Within EAM (force field), magnesium metal [Fm-3m] is found to have a volume of 23 Å³/atom. In the lab, Mg (P63/mmc) shows a volume of 23.24 Å³/atom (diffraction).

Within DFT (PBE), Sn$_2$SiGeO$_8$ [Pm] is found to have a volume of 11 Å³/atom.